{"compound": "Cr₂B (dichromium boride)", "system": "(010) thin film, ≈7-Å-thick layer", "method": "PBEsol", "unit cell dimension a [Å]": 4.172, "unit-cell edge length b [Å]": 7.518, "average distance from each atom to its closest neighbor [Å]": 2.073, "distance between the outermost atomic planes [Å]": 6.276}
{"compound": "Pt₉CuZn₂", "space_group": "No. 123", "system": "Cu_Pt× (site 1 of 4), supercell size: 48 atoms, reference: pure elements", "method": "r²SCAN", "energy of formation [eV]": 0.19}
{"compound": "NbNi₂Al", "space_group": "No. 194", "system": "Vac_Al×, supercell size: 32 atoms, reference: pure elements", "method": "HSE06", "remark": "doubtful: it includes the strain energy of another functional's geometry", "energy of formation [eV]": 3.67}
{"compound": "ordered K₁.₅Na₀.₅CuAs", "space_group": "No. 6", "system": "Cd_Na, 1 of 4 replaced", "method": "r²SCAN+rVV10+SOC", "remark": "doubtful: it includes the strain energy of another functional's geometry", "substitution energy [eV]": 1.28}
{"compound": "Rb₃OI", "space_group": "No. 221", "system": "Se_I, 1 of 8 replaced", "method": "PBEsol", "substitution energy [eV]": 0.90}
{"compound": "Al₃B₅N₅P₃", "space_group": "No. 8", "method": "rVV10", "ΔEf [eV per atom]": -0.60}
{"compound": "MnNiSeS₃", "space_group": "No. 8", "method": "rev-vdW-DF2", "average distance between S and its 3 nearest neighbours [Å]": 2.288, "average distance between Se and its 3 nearest neighbours [Å]": 2.432}
{"compound": "PtTiNb2S8", "space_group": "P3m1", "system": "neutral Nb vacancy (site 1 of 2), 36-atom cell, from the pure elements", "method": "BEEF-vdW", "remark": "doubtful: it includes the strain energy of another functional's geometry", "energy of formation [eV]": 4.86}
{"compound": "Mg₂C₃ (dimagnesium tricarbide)", "space_group": "No. 12", "method": "r²SCAN", "unit cell dimension a [Å]": 4.774, "unit-cell edge length b [Å]": 4.678, "c [Å]": 5.009, "experiment": "a = 4.831, b = 4.7 Å (synchrotron powder X-ray diffraction, on the paper's own axes)"}
{"compound": "Sc5Ge3", "space_group": "P63/mcm", "system": "Ag substituting for Sc (15-fold site), 1 in 20", "method": "r²SCAN+D3(BJ)", "substitution energy [eV]": 2.03}
{"compound": "Ta₂O₅ (ditantalum pentoxide)", "space_group": "No. 65", "system": "Re_Ta, 1 of 8 replaced", "method": "HSE06", "remark": "doubtful: the moment doesn't fit the electron count, so bands are partly filled on this k-mesh", "computed largest eigenvalue gap in the neighborhood of the Fermi level [eV]": 1.003, "computed highest occupied to lowest unoccupied eigenvalue gap [eV]": 0.000, "total spin magnetic moment of the cell [Bohr magnetons]": 1.5, "largest single-site spin moment (m_max) [Bohr magnetons]": 0.793, "experiment": "undoped Ta2O5 (phase not stated): band gap = 4.0 eV (approximate)"}
{"compound": "FeAlSi", "space_group": "No. 107", "system": "Fe_Al×, 27-atom host supercell", "method": "PBEsol", "mean outward relaxation of the nearest neighbours around the defect [Å]": -0.009, "maximum atomic displacement in the host lattice [Å]": 0.241}